Calculated properties

SnGeO4 [I-4m2, tetragonal] / HSE06@PBE / calculated bandgap energy: 2.74 eV
Pb2SeTe [P3m1, trigonal] / PBE / calculated bandgap energy: 1.10 eV [measured: PbSe0.5Te0.5 (alloy, Fm-3m): band gap = 0.3 eV (300 K, optical gap)]